DFT results

## CdRhH₆ (R-3, #148)
DFT-PBEsol results
volume per atom: 8.0 Å³ per atom

## FeSn2 (I4/mcm), -2.4% biaxial strain in the (001) plane
r2SCAN+rVV10 results
remark: doubtful
volume per atom: 18.3 Å³ per atom
experiment: unstrained FeSn2 (I4/mcm): volume = 18.92 Å³/atom (295 K, diffraction)

## KBa₂BiO₅ (Immm, #71), -1.5% biaxial strain in the (010) plane
SG4 results
volume per atom: 18.3 Å³ per atom

## Hg₂Li₂SrP₂ (R-3m, #166)
DFT (LDA) results
volume per atom: 19.3 Å³ per atom